{"formula": "LiSi2As3", "sg": "Cc", "xc": "DFT-r2SCAN", "calculated E_gap [eV]": 0.9}
{"formula": "ramsdellite titanium dioxide", "xc": "DD-r2SCANH", "calculated E_gap [eV]": 4.5, "experiment": "TiO2 (anatase, I41/amd): band gap 3.2 eV (bulk)"}
{"formula": "PbSnS3", "sg": "Pnma", "xc": "r2SCAN+rVV10", "calculated E_gap [eV]": 1.2, "experiment": "band gap 1.05 eV (orthorhombic)"}
{"formula": "KTiPSe5", "sg": "C2/m", "xc": "DFT-HSE06", "calculated E_gap [eV]": 1.6}
{"formula": "Ca2BCF3", "sg": "P4/nbm", "xc": "DFT-HSE06", "calculated E_gap [eV]": 1.4}
{"formula": "O3-NaRhO2", "sg": "R-3m", "xc": "DFT-HSE06", "calculated E_gap [eV]": 3.2, "experiment": "band gap 1.8 eV (298 K, UV-vis diffuse reflectance)"}
{"formula": "LuSeCl", "sg": "Pmmn", "xc": "DFT-HSE06", "calculated E_gap [eV]": 3.1}
{"formula": "potassium copper sulfide KCuS", "sg": "Pnma", "xc": "DFT-HSE06", "calculated E_gap [eV]": 2.9}
{"formula": "Rb2Ba2CeO5", "sg": "C2", "xc": "DD-r2SCANH with spin-orbit coupling", "calculated E_gap [eV]": 5.2}
{"formula": "sodium lithium gold oxide Na2Li3AuO4", "sg": "C2/m", "xc": "DD-r2SCANH with spin-orbit coupling", "calculated E_gap [eV]": 5.3}
{"formula": "cesium tungsten oxide Cs4WO5", "sg": "C2", "xc": "DFT-r2SCAN", "calculated E_gap [eV]": 3.7}
{"formula": "intermetallic CaTl2Bi", "sg": "Fm-3m", "xc": "DFT-PBEsol", "calculated E_gap [eV]": 0.0}